DFT results

1. zinc-blende SiC: PBE+D3 volume 10.4 Å³/atom; vs experiment: volume = 10.35 Å³/atom (diffraction)
2. Y2ScGaN4 (R-3m, rhombohedral), under uniaxial strain of -1.5% in the [1-100] direction: SevenNet-0+D3(BJ) (machine-learned potential) energy relative to the unstrained cell 1.605 meV/atom, uniaxial stress, positive in tension -2.760 GPa